- MnCoNiGe (space group F-43m), (111) surface: r2SCAN surface energy 2.08 J m-2
- InLiMg3Se4Te (space group P1): r2SCAN+rVV10 V/N 27.3 Å³ per atom
- gallium nitride (space group P6cc): HSE06 V/N 14.1 Å³ per atom; vs experimental value: GaN (P63mc): volume 11.52 Å³/atom (diffraction)
- O10Pb2Sr2Ti3 (space group Fmm2): r2SCAN enthalpy of formation -2.89 eV per atom